Task: estimate the r²SCAN+rVV10 result for Tl2PdAs4Se8 (C2/c).
Answer: atomic volume 27 A^3/atom

Q: What does r2SCAN give for KCaCdAlS4 (Pc, monoclinic)?
A: The atomic volume is 25 A^3/atom.

Task: estimate the r2SCAN result for BiO2 (P6/mmm, hexagonal).
Answer: atomic volume 33 A^3/atom
As measured, BiO2 (P21/m) has a volume of 23.80 Å³/atom (298 K, diffraction).

Task: estimate the r2SCAN result for GeSiC2 (P3m1, trigonal).
Answer: atomic volume 11 A^3/atom

Task: estimate the PBEsol result for KPt3P (P4mm, tetragonal).
Answer: atomic volume 18 A^3/atom

Q: What does HSE06 give for CeHf7O16 (P1)?
A: The atomic volume is 11 A^3/atom.

Task: estimate the r2SCAN result for TlMgBO3 (P213, cubic).
Answer: atomic volume 14 A^3/atom

Q: What does r²SCAN+U give for Cu2Ta3NbO11 (C2/c)?
A: The atomic volume is 12 A^3/atom.

Task: estimate the HSE06 result for AlTaO4 (I41md, tetragonal).
Answer: atomic volume 10 A^3/atom
As measured, AlTaO4 (C2/m) has a volume of 11.73 Å³/atom (diffraction).

Task: estimate the r2SCAN result for Sn6ON7 (R3m, rhombohedral).
Answer: atomic volume 14 A^3/atom

Q: What does r2SCAN give for β′-MoO3?
A: The atomic volume is 13 A^3/atom.
In experiments on it, the volume is 13.18 Å³/atom (diffraction).

Task: estimate the r2SCAN result for ZnGa3SnN5 (P21, monoclinic).
Answer: atomic volume 12 A^3/atom

Task: estimate the r²SCAN+rVV10 result for Bi2OF4 (P21/m, monoclinic).
Answer: atomic volume 14 A^3/atom

Task: estimate the r2SCAN result for BaS8 (C2/c, monoclinic).
Answer: atomic volume 29 A^3/atom

Q: What does HSE06 give for K2B2S5 (Pnma, orthorhombic)?
A: The atomic volume is 27 A^3/atom.

Task: estimate the optB86b-vdW result for LiThSb2 (Pbcm, orthorhombic).
Answer: atomic volume 26 A^3/atom

Q: What does r²SCAN+rVV10 give for LuSbPo3 (Pnma, orthorhombic)?
A: The atomic volume is 37 A^3/atom.

Q: What does r²SCAN+U give for ZnPt3O7 (Pnma, orthorhombic)?
A: The atomic volume is 12 A^3/atom.

Task: estimate the PBEsol result for BaSrMgMoO6 (F-43m).
Answer: atomic volume 13 A^3/atom

Task: estimate the r2SCAN result for Lu4Ir7As6 (Im-3m, cubic).
Answer: atomic volume 17 A^3/atom

Task: estimate the r²SCAN+U result for BaSrMn2O6 (Fm-3m).
Answer: atomic volume 11 A^3/atom

Q: What does r2SCAN give for Sr2PdO3 (Immm)?
A: The atomic volume is 15 A^3/atom.
Experimentally, Sr2PdO3 (Immm) has a volume of 15.10 Å³/atom (diffraction).

Task: estimate the r2SCAN result for LiThAgAs2 (P3m1, trigonal).
Answer: atomic volume 22 A^3/atom

Task: estimate the HSE06 result for CdZnTeS (Pca21, orthorhombic).
Answer: atomic volume 27 A^3/atom

Q: What does r2SCAN give for KBiO3 (R-3c, rhombohedral)?
A: The atomic volume is 15 A^3/atom.

Q: What does r²SCAN+rVV10 give for Ba2PbBi2 (Immm, orthorhombic)?
A: The atomic volume is 38 A^3/atom.

Q: What does r²SCAN+U give for NaNi4O8 (P63/mmc, hexagonal)?
A: The atomic volume is 12 A^3/atom.

Q: What does r2SCAN give for Ca2GaAlO5 (Ima2)?
A: The atomic volume is 12 A^3/atom.

Task: estimate the r2SCAN result for Cs2MgTiMo4O16 (P-1, triclinic).
Answer: atomic volume 19 A^3/atom

Q: What does r²SCAN+rVV10 give for Ge4Re3Te3 (Im-3m, cubic)?
A: The atomic volume is 19 A^3/atom.

Task: estimate the r²SCAN+U result for Li4MoO5 (I4, tetragonal).
Answer: atomic volume 9 A^3/atom
When Li4MoO5 (P-1) is measured, the volume is 8.91 Å³/atom (diffraction).

Task: estimate the r²SCAN+U result for Sr2OsMoO6 (P21/c, monoclinic).
Answer: atomic volume 13 A^3/atom